First-principles data

Crystal  Symmetry  System  Theory  Remark  Theoretical min. direct gap [eV]  observed
scandia (Sc₂O₃)  No. 167  -  revPBE  -  4.338  Sc2O3 (cubic, Ia-3): band gap 6.0 eV
LaSO  No. 64  -  revTPSS  -  2.177  -
GaAl₂P₃(010) surface  No. 9  film 11.7 angstroms in thickness  HSE06@PBE  -  2.392  -
beta-silicon nitride(0001) surface  No. 176  film 7.3 angstroms in thickness  PBE+D3(BJ)  -  1.994  bulk Si3N4 (c (cubic), Fd-3m): band gap 4.8 eV
open-framework silicon (Si24)  -  (001) surface plane, 6.4 Å slab, dangling bonds saturated with H  HSE06@PBE  -  1.395  bulk Si (Cmcm): smallest direct gap 1.39 eV (powder, optical absorption edge)
wurtzite tin carbide(112̄0) surface  -  5.3 Å slab, dangling bonds saturated with H  PBE0@PBE  -  4.869  -
rhombohedral Al4C3  R-3m  (11-20) surface, 8.3 Å film  HSEsol  -  1.900  -
AlN  F-43m  -  PBE  -  3.942  AlN (F-43m): smallest direct gap 5.93 eV (film, spectroscopic ellipsometry)
Sb₂SeTe₂  No. 6  -  HSE06@PBE  doubtful: the gap is so narrow that the bands may be crossed or inverted  0.052  Sb2SeTe2 (alloy, R-3m): band gap 0.42 eV (98 K, FTIR)
ordered SnS₀.₅Se₀.₅  No. 26  freestanding sheet, 2-layer  rev-vdW-DF2  -  1.119  -
InGaNSb(112̄0) surface  No. 156  film 5.8 angstroms in thickness  PBE  doubtful: the gap is so narrow that the bands may be crossed or inverted  0.531  -
MgZnO2  Pmn21  (100) surface, 9.8 Å film  r²SCAN+D3(BJ)  -  2.663  MgZnO2 (alloy, P63mc): band gap 4.5 eV (film)
mercury telluride (HgTe)  No. 216  (110) surface plane, film 6.9 angstroms in thickness  HSE06  -  1.416  bulk HgTe (F-43m): band gap 0.0 eV (300 K)
ordered Mg₀.₅Zn₀.₅Se  No. 156  -  HSE06@PBE  -  2.517  -
ordered Ge₀.₂₅Si₀.₇₅  No. 160  -  PBEsol  -  1.077  -
CdZnNBr  R3m  (11-20) surface, 3.5 Å film  PBE  -  0.374  -
α-germanium selenide  -  freestanding sheet, 2-layer  HSE06@PBE  -  1.460  GeSe (Pnma): smallest direct gap 1.52 eV (nanostructure, 4 layers, diffuse reflectance)
SnSiGe2  I-42d  (110) surface, 4.2 Å film, hydrogen-capped  HSE06@PBE  -  2.611  -
Cd2Hg2ZnS5  Imm2  (100) surface, 6.1 Å film  revPBE+D3  -  1.468  -
ferroelectric lithium niobate(112̄0) surface  No. 161  film 10.3 angstroms in thickness  HSE06@PBE  -  5.055  bulk LiNbO3 (R3c): smallest direct gap 4.12 eV (optical absorption)
ordered In₀.₅Al₀.₅P₀.₅Sb₀.₅  No. 156  -  HSE06  -  0.855  -
cubic magnesium germanide(111) surface  -  film 14.7 angstroms in thickness  WC  -  0.809  bulk Mg2Ge (Fm-3m): smallest direct gap 1.64 eV
Bi₂OS₂  No. 129  freestanding sheet, 2-layer  HSE06@PBE  -  1.071  Bi2OS2 (P4/nmm): optical gap 0.99 eV (from a Tauc plot that assumes a direct transition, at an unstated temperature, by diffuse reflectance, on a powder)
ilmenite-type LiAsO3  R-3  (11-20) surface, 9.6 Å film  HSE06@PBE  -  4.781  -